Computed values

According to PBEsol, rutile-type ZrO2 [P42/mnm] has a volume of 12.8 Å³/atom. In experiments on ZrO2 (P21/c), the volume is 11.88 Å³/atom (diffraction).
According to PBE, orthorhombic TaNbAsP(010) surface [Imm2] (6.8 Å thick film) has a work function of 4.76 eV.
At the PET-MAD-S 1.6 (machine-learned potential) level, a (010) slab of orthorhombic indium monoselenide (InSe) [Pnnm] (22.2 Å thick film) shows a surface energy of 0.78 J/m2.
According to PBE+D3(BJ), N substituting for O in hexagonal LiO [P63/mmc] (1 in 16) has a net spin moment of the cell of 1 μB and a largest spin moment on one atom of 0.551 μB.
At the HSE06@PBE level, trigonal YNaOS(11-20) surface [P3m1] (6.4 Å thick film) shows an electron affinity of 1.85 eV.
According to PBE, monoclinic Ga$_6$P$_5$As [C2] has a lowest optical phonon at the zone centre (negative if imaginary) of 89.66 cm⁻¹.
At the PBE level, tetragonal barium tin titanium oxide (Ba$_2$SnTiO$_6$) [P4/mmm] shows a volume of 13.9 Å³/atom.
According to r2SCAN, monoclinic hafnium germanate (HfGeO$_4$) [C2/m] has an electron effective mass of 0.49 m_e.
According to PW91, monoclinic Sc$_9$Al$_6$C$_2$N$_{13}$ [Cm] (dopants on mutually distant sites) (remark: doubtful: the moment doesn't fit the electron count, so bands are partly filled on this k-mesh) has a calculated widest gap near the Fermi level of 0.289 eV and a calculated gap between filled and empty levels of 0.000 eV.
At the PBEsol level, a (010) slab of monoclinic TiMoPt$_2$Ni$_2$ intermetallic [Cm] (6.8 Å thick film) shows a mean distance to the nearest neighbour of 2.520 Å, a distance between the film's outermost nuclei of 5.589 Å and a shortest distance between two atoms of 2.425 Å.
According to optB88-vdW, an isolated sheet of rhombohedral Al$_2$SeS [R3m] (layer count 1) (remark: doubtful) has an electron affinity of 4.11 eV.
According to r2SCAN, a (101) slab of tetragonal PtCuAl$_4$ intermetallic [P4/mmm] (10.1 Å thick film) (remark: doubtful: it includes the strain energy of another functional's geometry) has a surface energy of 1.35 J/m2.